{"compound": "Nb2Ta3Sb4", "space_group": "Cm", "system": "pH: 0", "method": "a Pourbaix diagram (PBE, with tabulated energies of ions and oxides)", "Pourbaix decomposition energy at pH 0 and 0 V [eV per atom]": 1.69, "mole fraction of constituent elements other than O and H leached or evolved as gas at 0 V, pH 0 [%]": 0.0, "Pilling–Bedworth ratio for the O-containing solids formed at pH 0 and 0 V": 1.3}